monoclinic PbHf2SiO8 in P2; PBE; average electron effective mass: 0.66 m0
trigonal zirconium molybdate (ZrMo2O8) in P-3m1; PBE+D3(BJ); atomic volume: 16 Å³/atom [experiment: ZrMo2O8 (C2/c): volume = 13.00 Å³/atom (diffraction)]
AuInSbCl in R3m, at 1.5 GPa; vdW-DF; density of states within about 0.2 eV of the Fermi energy: 0.581 states/eV per atom; mean Fermi speed: 4.802 10⁵ m/s
rhombohedral ordered Ta0.2Nb0.8C in R-3m, under biaxial strain of +4.5% in the (0001) plane; LAK (remark: doubtful: the k-mesh, or the interpolation on it, may be too coarse); density of states within about 0.2 eV of the Fermi energy: 0.399 states/eV per atom
Cu6GaSn in Pmm2, -1.6% biaxial strain in the (001) plane; PET-OMAD-S (machine-learned potential); energy relative to the unstrained structure: 3.296 meV atom⁻¹; mean biaxial stress (tension positive): -2.624 GPa
hexagonal manganese(II) selenide (MnSe) in P63/mmc; PBEsol (remark: not the ground state; doubtful); cell parameter along the c axis: 5.684 Å [experiment: a = 3.87, c = 6.3 Å (NiAs type, powder, 4.2 K, neutron diffraction)]
trigonal MgCd2ZnO4 in P3m1; SevenNet-0+D3(BJ) (machine-learned potential); ΔEf: -1.5 eV atom⁻¹
rhombohedral Ca3RuFeO6 in R-3c; PBE+U; maximum spin magnetic moment on a single atom: 3.860 Bohr magnetons
AlN in F-43m; PBE; ΔEf: -1.4 eV atom⁻¹ [experiment: AlN (hexagonal, P63mc): formation enthalpy = -318.6 kJ/mol]
tetragonal Sr2CuO4 in I4/mmm, uniaxial strain ε = +1.5% along [001]; LDA; atomic volume: 12 Å³/atom
rhombohedral KAuBrI in R3m, P = 1.5 GPa; PET-OMAD-S (machine-learned potential); atomic volume: 30 Å³/atom
trigonal Co2NiSi6 in P-3m1, -3.6% biaxial strain parallel to (0001), zero out-of-plane strain; GFN1-xTB (tight binding) (remark: without LO-TO splitting); maximum zone-center phonon frequency (no LO-TO splitting): 432 cm^-1
vacancy-ordered double perovskite Rb2SnCl6 in Fm-3m; PBEsol; atomic volume: 29 Å³/atom [experiment: volume = 28.94 Å³/atom (diffraction)]
orthorhombic silicon disulfide; optB88-vdW; softest optical mode frequency at q = 0 (negative if unstable): 85.83 cm^-1
K2O6BrCl in R3m, +3.6% uniaxial strain along [1-100], other dimensions held; HSEsol; computed Eg^dir: 5.904 eV
γ-Ge3N4 in Fd-3m; LDA; computed Eg^dir: 1.919 eV
cubic Sr2MnFeO6 in Fm-3m, P = 7.5 GPa; PBE; net spin moment: 0.7 Bohr magnetons per atom
Mg2GeHfO6 in Cc; r²SCAN; average electron effective mass: 0.43 m0
triclinic arsenic(III) sulfide (As2S3) in P-1, -2.25% strain along [100], no Poisson relaxation; PBE+D3(BJ); average electron effective mass: 0.62 m0
rhombohedral Li2CdZnF6 in R3; PBEsol; atomic volume: 11 Å³/atom
Pb3CdSeTe3 in Pmmm, -3.6% uniaxial strain along [010]; LDA (remark: doubtful); energy relative to the unstrained structure: 17.47 meV atom⁻¹
spherocobaltite (cobalt(II) carbonate), lattice fixed to that of MnCO3; PBE; average nearest-neighbor distance: 1.483 Å; mean Co-site bond distance (CN = 6): 2.204 Å
orthorhombic Fe7Pd in Cmmm, uniaxial strain ε = +2% along [100]; LDA; net spin moment: 2.2 Bohr magnetons per atom
hexagonal La2Ni8AlGa in P-6m2, under +2.25% shear between [1-100] and [0001]; PBEsol; average nearest-neighbor distance: 2.482 Å; shortest bond length from Ga to its first coordination sphere: 2.404 Å; first-shell Ga bond distance (max.): 2.465 Å
monoclinic PtNi3Ge2Si2 in Pm, under biaxial strain of -1.5% in the (001) plane; PBE; atomic volume: 14 Å³/atom
In4TeSe2S in P3m1, -1.2% uniaxial strain along [1-100]; PBE+D3(BJ); mean strain normal to the load axis: 0.336 %
monoclinic HfMoO5 in C2, P = 2 GPa; PBE; atomic volume: 12 Å³/atom
cubic CuRh2O4; PBEsol; maximum spin magnetic moment on a single atom: 0.227 Bohr magnetons [experiment: CuRh2O4 (I41/amd): ordered moment = 0.56 μB (for Cu, reduced by quantum fluctuations, at 4 K, by neutron diffraction, on a powder)]
rhombohedral CdHfBr6 in R3; PET-OMAD-S+D3(BJ) (machine-learned potential) (remark: without LO-TO splitting); maximum zone-center phonon frequency (no LO-TO splitting): 202 cm^-1
hexagonal Ga2AlSb3 in P63mc; PBE+D3(BJ); atomic volume: 29 Å³/atom
LuB4 in P4/mbm; PET-MAD-S 1.6 (machine-learned potential); ΔEf: -0.6 eV atom⁻¹
L12 PtNi3; r²SCAN; density of states within about 0.2 eV of the Fermi energy: 1.201 states/eV per atom; spin polarization ratio near the Fermi energy: -75.33 %; maximum spin magnetic moment on a single atom: 0.900 Bohr magnetons